Computed values

[GGA-PBEsol] Y5ScPt6 (C2/m), neutral Y vacancy (next to 8 Pt, 2 Sc and 4 Y), 24-atom cell, from the pure elements: formation energy = 2.15 eV
[HSE] TiNiSb (F-43m), Sn substituting for Sb, 1 in 8: density of states within about 0.4 eV of the Fermi level = 0.621 states/eV per atom
[GGA-PBEsol] (010) Ge4S2SeTe surface (P2_1/m), d_slab = 5.9 Å: ionization potential = 4.76 eV
[r2SCAN+rVV10] (110) Al2NiIr2Ru3 surface (P4/mmm), d_slab = 5.8 Å: work function = 5.07 eV
[HISS] RuCoSrGe2 (I-4m2), Vac_Co (q = 0), 25-atom simulation cell: density of states within about 0.4 eV of the Fermi level = 0.358 states/eV per atom
[GGA-PBEsol] ZnCoTi2 (P4/mmm), Au_Zn, substituted fraction x = 1/8: density of states within about 0.4 eV of the Fermi level = 1.093 states/eV per atom, spin polarisation near the Fermi level = 0.96 %, net spin moment of the cell = 0.594 μB, largest spin moment on one atom = 0.465 μB
[TM] GaNiV (I4mm) (remark: doubtful: it includes the strain energy of another functional's geometry): formation energy = -0.34 eV per atom
[HISS] Ga2SeTe2 (Cc): theoretical band gap = 2.33 eV [experiment: Ga2SeTe2 (defect zincblende, vacancies without long-range order, F-43m): band gap = 1.27 eV (optical transmission and reflectance)]
[HSE] Al3GaN4 (P-4m2), Vac_Al (q = 0) (site 1 of 2), 32-atom simulation cell: theoretical widest gap near the Fermi level = 2.701 eV, theoretical gap between filled and empty levels = 0.000 eV [experiment: Al0.75Ga0.25N (alloy, wurtzite, P63mc): band gap = 5.25 eV (film, 300 K, deep-UV photoluminescence)]
[HSE] TiGeO4 (Pmc2_1), Vac_O (q = 0) (next to 2 Ge and 1 Ti), supercell size: 24 atoms, reference: pure elements (remark: doubtful: it includes the strain energy of another functional's geometry): formation energy = 3.60 eV
[HISS] ZrS2Br2, freestanding sheet: ionization potential = 7.17 eV
[GGA-PBEsol] Cu2SiSe3 (Imm2), Sb_Se (next to 3 Cu and 1 Si), substituted fraction x = 1/15: substitution energy = 1.57 eV